r2SCAN predicts that ZrPdSb [No. 62] has a transport spin polarisation Pt (negative for minority spin) of 0.0 %, a smallest principal value of the plasma frequency tensor of 2.00 eV, a highest Drude plasma frequency along any direction of 2.87 eV, a ρλ of 28.4 10⁻¹⁶ Ω m², a resistivity × electron MFP, best axis of 21.6 10⁻¹⁶ Ω m² and a resistivity × electron MFP, worst axis of 40.1 10⁻¹⁶ Ω m².
r2SCAN predicts that V3Al2 [No. 139] has an E_form of -0.23 eV atom⁻¹. When V0.6Al0.4 (alloy, Im-3m) is measured, the formation enthalpy is -16 kJ/mol, or -0.17 eV/atom.
PBE0 gives BaSiN2 [No. 122] a PBE0 band gap of 3.98 eV. In the lab, BaSiN2 (Cmce) shows an optical gap of 4.1 eV (roughly, at an unstated temperature).
r2SCAN gives Zr2Cu [No. 140] a signed distance to the hull of all other phases (positive above) of 18 meV per atom and a D(EF) of 1.30 per eV per atom.
r2SCAN gives LaRePO [No. 129] an E_form of -1.97 eV atom⁻¹.
PBEsol gives Cu2Al3 [P-3m1] a resistivity ρ at 300 K of 7.4 μΩ-cm.
HSE06 predicts that K2HfO3 [P63/mcm] has a theoretical direct band gap of 4.79 eV.
an independent-particle absorption spectrum (r2SCAN, shifted to HSE06's gap) gives potassium tetrafluoropalladate(II) [No. 12] a high-frequency dielectric constant ε∞ in the independent-particle approximation of 2.33, a Vd of 50.3 and a theoretical absorption onset relative to the band gap of 0.09 eV.
r2SCAN+rVV10 with independent particles and HSE06's gap, at 589 nm predicts that Cd2PCl2 [No. 14] has a double refraction at 589 nm (if that is longer than the direct-gap wavelength) of 0.049 and a refractive index at 589 nm (for photon energies below the direct gap) of 2.40.
r2SCAN+rVV10 gives Ba2TaN3 [No. 15] an average volume per atom of 19.9 Å^3/atom.
r2SCAN, from the optical spectrum gives MgZr2S3 [P-3m1] an intraband plasma energy ħω_p of 4.55 eV.
PBEsol predicts that Rb2AgRhI6 [No. 164] has a static relative permittivity of 10.4.